Computed values

We ran r²SCAN on SiGe2P4 (space group No. 11) and found that its cell volume per atom is 23 Å3/atom.
When Ni8CoFe3 (space group No. 10) is calculated with MEAM (force field), the cell volume per atom is 11 Å3/atom.
We ran r²SCAN on Ga4CoTh (space group No. 63) and found that its cell volume per atom is 18 Å3/atom.
We ran LDA on S (space group No. 152) and found that its cell volume per atom is 21 Å3/atom. Experimentally, S (Fddd) has a volume of 25.78 Å³/atom (diffraction).
When AuAgPb6 (space group R-3m) is calculated with PET-OMat-S (machine-learned potential), the cell volume per atom is 29 Å3/atom.
When ordered W0.5Mo0.5S1.5Se0.5 (space group No. 156) is calculated with SevenNet-l3i5+D3(BJ) (machine-learned potential), the cell volume per atom is 18 Å3/atom.
We ran Tersoff (force field) on ordered Ge0.3Si0.7 (space group No. 44) (+3% (001) biaxial strain) and found that its cell volume per atom is 21 Å3/atom.
When MgCd3S2Se2 (space group Cm) (-3% biaxial strain in the (001) plane) is calculated with SevenNet-l3i5+D3(BJ) (machine-learned potential), the cell volume per atom is 26 Å3/atom.
When Li5F3Cl2 (space group No. 166) (at 6 gigapascals) is calculated with PBEsol, the cell volume per atom is 10 Å3/atom.
We ran PBE on FeTiP (space group No. 62) and found that its cell volume per atom is 12 Å3/atom.
When ordered Ga0.25Al0.75P0.25As0.75 (space group No. 160) (+1% (0001) biaxial strain) is calculated with PET-MAD-S 1.6 (machine-learned potential), the cell volume per atom is 23 Å3/atom.
We ran PET-OMat-S (machine-learned potential) on FeNaO2 (space group No. 12) (remark: doubtful) and found that its cell volume per atom is 11 Å3/atom. Experimentally, FeNaO2 (Pna21) has a volume of 13.60 Å³/atom (diffraction).
We ran PET-OMat-S (machine-learned potential) on Hf3SnO8 (space group Immm) and found that its cell volume per atom is 13 Å3/atom.
When CuLiIBr (space group No. 160) is calculated with PBE, the cell volume per atom is 27 Å3/atom.
We ran PET-OMAD-S+D3(BJ) (machine-learned potential) on Sc2YN3 (space group No. 12) (C2/m ordering, 44% unlike pairs) and found that its cell volume per atom is 12 Å3/atom.
We ran MACE-MPA-0 (machine-learned potential) on Nb3CN2 (space group No. 47) and found that its cell volume per atom is 11 Å3/atom.
When ZrW5N6 (space group P-31m) (+0.5% uniaxial strain along [1-100]) is calculated with PBE, the cell volume per atom is 11 Å3/atom.
We ran PBEsol+D3(BJ) on ZnHgCdSe3 (space group No. 156) and found that its cell volume per atom is 26 Å3/atom.
We ran r²SCAN on HfNb3O8 (space group Pmmm) (+1.6% biaxial strain in the (001) plane) and found that its cell volume per atom is 12 Å3/atom.
We ran r²SCAN on TiSnO3 (space group No. 38) (at 10 gigapascals) and found that its cell volume per atom is 12 Å3/atom.
We ran WC on ZrMoN2 (space group P-6m2) and found that its cell volume per atom is 13 Å3/atom.
We ran PBE on W4Ag3 (space group Fmm2) and found that its cell volume per atom is 17 Å3/atom.
When BiCa4As (space group No. 107) is calculated with PBE+D3, the cell volume per atom is 30 Å3/atom.
We ran LDA on LaSi2 (space group I4/mmm) and found that its cell volume per atom is 24 Å3/atom.
When WNbSe2Te2 (space group No. 156) (+1.5% (0001) biaxial strain) is calculated with rev-vdW-DF2, the cell volume per atom is 24 Å3/atom.
When Ti3MoS8 (space group P-6m2) is calculated with PBE+D3(BJ), the cell volume per atom is 18 Å3/atom.
When Nb5TaTiN7 (space group No. 8) is calculated with PBE, the cell volume per atom is 11 Å3/atom.
We ran PET-OMAD-S (machine-learned potential) on TlMgH3 (space group No. 221) (+1% (110) biaxial strain) and found that its cell volume per atom is 13 Å3/atom.
When SnSrO3 (space group No. 74) is calculated with PET-OMAD-S+D3(BJ) (machine-learned potential), the cell volume per atom is 13 Å3/atom. As measured, SnSrO3 (Pnma) has a volume of 13.13 Å³/atom (diffraction).
We ran PBE+D3(BJ) on ordered GaP0.5Sb0.5 (space group No. 115) and found that its cell volume per atom is 24 Å3/atom.
We ran rev-vdW-DF2 on ordered W0.5Mo0.5Te2 (space group No. 187) and found that its cell volume per atom is 25 Å3/atom.
We ran RPBE on calcite (CaCO3) and found that its cell volume per atom is 13 Å3/atom. In the lab, CaCO3 (R-3c) shows a volume of 12.27 Å³/atom (diffraction).